With GW (G₀W₀@r2SCAN), we obtain for coesite (SiO2) [C2/c] (+2% biaxial strain in the (100) plane, other dimensions held) a calculated band gap of 8.77 eV. Measurements on unstrained SiO2 (phase not stated) find a band gap of 9.0 eV (300 K). With DFT-PBEsol, we obtain for Mg2MnGa3 [R-3m] a calculated band gap of 0.00 eV. Calculations on Co₅Ge [P-3m1] with PBEsol+DMFT yield a calculated band gap of 0.00 eV. Calculations on BeCuGaTe3 [Cc] with DFT-r2SCAN yield a calculated band gap of 1.09 eV. Calculations on Cs₂TeO₄ [I4/mmm] with DFT-HSE06 yield a calculated band gap of 2.50 eV. Calculations on C₆H₆BIO₂ [P-1] (1.5 GPa) with DFT-r2SCAN yield a calculated band gap of 3.45 eV. Calculations on C₆H₇FO₃ [P1] (2 GPa) with r2SCAN+rVV10 yield a calculated band gap of 5.41 eV. With revTPSS, we obtain for Ca2InSbO6 [R3] a calculated band gap of 2.48 eV. As measured, Ca2InSbO6 (P21/c) has a band gap of 4.5 eV (powder, diffuse reflectance).